Crystal	Space group	System	experiment	Theory	Remark	Result
AgInTe2	P-4m2	at 0.5 GPa	AgInTe2 (I-42d) at ambient pressure: highest zone-centre phonon = 168 cm⁻¹ (far-infrared reflectivity)	PBE	without LO-TO splitting	top optical phonon 167 cm-1
PdSi	F-43m	-	PdSi (Pnma): volume = 14.65 Å³/atom (diffraction)	PW91	-	volume 20 Å³/atom
tetragonal Sr2CuO2Br2	I4/mmm	-	-	PBE+D3(BJ)	-	density of states within about 0.2 eV of the Fermi level 0.132 states/eV per atom
orthorhombic Cu2In	Amm2	in the Ag2In lattice	-	PBE	-	calculated band gap 0.0 eV
cubic AlGa3P4	P-43m	+1.2% isotropic strain within the (001) plane	-	GFN1-xTB (tight binding)	-	volume 22 Å³/atom
PbGeCTe	-	sheet, -1% biaxial strain in its plane	-	rSCAN	doubtful	work function 3.2 eV
cubic TiCo	Pm-3m	-4.5% isotropic strain within the (001) plane	-	PBEsol	doubtful	lowest optical phonon at the zone centre (negative if imaginary) 225.3 cm⁻¹
trigonal W4SSe7	P3m1	ε_[1-100] = +3.6%, uniaxial	-	GFN1-xTB (tight binding)	-	energy relative to the unstrained cell 12.35 meV/atom; uniaxial stress, positive in tension 5.680 GPa
rhombohedral TiTaC2	R-3m	-	-	WC	-	density of states at the Fermi level 0.298 states/eV per atom; mean Fermi velocity 7.288 10⁵ m/s
wurtzite GaN	-	+1.2% isotropic strain within the (11-20) plane	unstrained GaN (P63mc): highest zone-centre phonon = 692 cm⁻¹ (300 K, inelastic x-ray scattering)	PBEsol	without LO-TO splitting	top optical phonon 659 cm-1
orthorhombic Co2PtAl	Pmmm	-	-	WC	-	density of states within about 0.2 eV of the Fermi level 1.154 states/eV per atom; mean Fermi velocity 2.361 10⁵ m/s; spin polarisation near the Fermi level -61.17 %; largest spin moment on one atom 1.114 μB
tetragonal NaYBi6	P4/mmm	-3% isotropic strain within the (001) plane	-	revPBE	-	density of states within about 0.2 eV of the Fermi level 0.507 states/eV per atom; mean in-plane stress, positive in tension -0.159 GPa
cubic NbMoCo4	F-43m	+3% strain along [111], no Poisson relaxation	-	PBEsol	-	density of states within about 0.2 eV of the Fermi level 1.785 states/eV per atom; uniaxial stress, positive in tension 11.89 GPa
Ni2Pd	P-3m1	-	-	PBEsol	doubtful	volume 12 Å³/atom
monoclinic CsLiMoO4	Cm	-	-	PBEsol	doubtful	mean electron mass 3.07 m_e
hexagonal NbSnS4	P-6m2	-	-	LDA	-	volume 19 Å³/atom
tetragonal HS	P41212	-	-	r2SCAN+D3(BJ)	-	elastic constant C33 17.14 GPa; elastic constant C44 8.58 GPa
tetragonal La2FeAlO6	P4/mmm	-	-	MACE-MPA-0 (machine-learned potential)	-	elastic constant C44 107.5 GPa; Poisson's ratio (Hill average) 0.259; longitudinal speed of sound in a polycrystal 6.922 km/s; transverse speed of sound in a polycrystal 3.948 km/s; elastic Debye temperature 575.8 K
ScBN2	P-3m1	-	-	HSE06	-	calculated band gap 0.0 eV
orthorhombic In2Ga3P2As3	Imm2	-4.5% strain along [001], no Poisson relaxation	-	PBEsol	-	mean electron mass 0.06 m_e
Hf2ZrSiO8	Amm2	-	-	TPSS	-	mean electron mass 1.03 m_e
tetragonal K2SnCl6	P4/mnc	+3% uniaxial strain along [001]	unstrained K2SnCl6 (P4/mnc): volume = 27.61 Å³/atom (diffraction)	PET-MAD-S 1.6 (machine-learned potential)	-	volume 28 Å³/atom
orthorhombic CsAsI4	Cmmm	-	-	r2SCAN	-	volume 50 Å³/atom
graphite (C)	P63/mmc	-2.4% (0001) biaxial strain, out-of-plane dimension fixed	-	GFN1-xTB (tight binding)	-	lowest optical phonon at the zone centre (negative if imaginary) 21.50 cm⁻¹